Calculated properties

Within DFT (PBEsol), Sn₂ZnBeAs₄ in I4̄2m is found to have a volume per atom of 23 Å³ per atom.

Within r2SCAN meta-GGA, Mo₄La₂O₁₅ in P2₁/c (under biaxial strain of +1% in the (001) plane) is found to have a volume per atom of 15 Å³ per atom.

Within DFT (PBEsol), GaIn₅P₃As₃ in Cm is found to have a volume per atom of 26 Å³ per atom.

Pb2SnHgTe4 in R-3m was studied in DFT (PBEsol), where its volume per atom equals 31 Å³ per atom.

Ga₄HgP₄Te in R3m was studied in HSE06 hybrid DFT, where its volume per atom equals 23 Å³ per atom.

Pb7SSe5Te in R3m (-1.5% uniaxial strain along [0001]) was studied in DFT (PBEsol), where its volume per atom equals 29 Å³ per atom.

SnCs₂BrCl₃I₂ in Fmm2 was studied in HSE06 hybrid DFT, where its volume per atom equals 39 Å³ per atom.

scheelite-type calcium molybdate in I4₁/a was studied in PET-OMat-S (machine-learned potential), where its volume per atom equals 13 Å³ per atom. When CaMoO4 (I41/a) is measured, the volume is 12.98 Å³/atom (diffraction).

CoHfGe₂ in P4/nmm was studied in r2SCAN meta-GGA, where its volume per atom equals 16 Å³ per atom.

Within DFT (PBEsol), AgCoLa₂ in P2/m is found to have a volume per atom of 23 Å³ per atom.

Within r2SCAN meta-GGA, NiO in R-3m (+0.75% uniaxial strain along [1-100]) is found to have a volume per atom of 9 Å³ per atom. In experiments on unstrained NiO (Fm-3m), the volume is 9.11 Å³/atom (diffraction).

Within HSE06 hybrid DFT, Cd₃PdPt₂LaCa₂ in Amm2 is found to have a volume per atom of 23 Å³ per atom.

RuW₂Ta₂ in I4/mmm was studied in r2SCAN meta-GGA, where its volume per atom equals 16 Å³ per atom.

AlB2 in P6/mmm was studied in HSE06 hybrid DFT, where its volume per atom equals 8 Å³ per atom.

Within r2SCAN+D3(BJ), CH₄N₂O in P2₁2₁2 (at 0.5 gigapascals) is found to have a volume per atom of 8 Å³ per atom.

Within PET-OMat-S+D3(BJ) (machine-learned potential), CH₂As₄ in P1 (remark: doubtful: it relaxed to a cell whose proportions differ from the given one's by over 8%) is found to have a volume per atom of 18 Å³ per atom.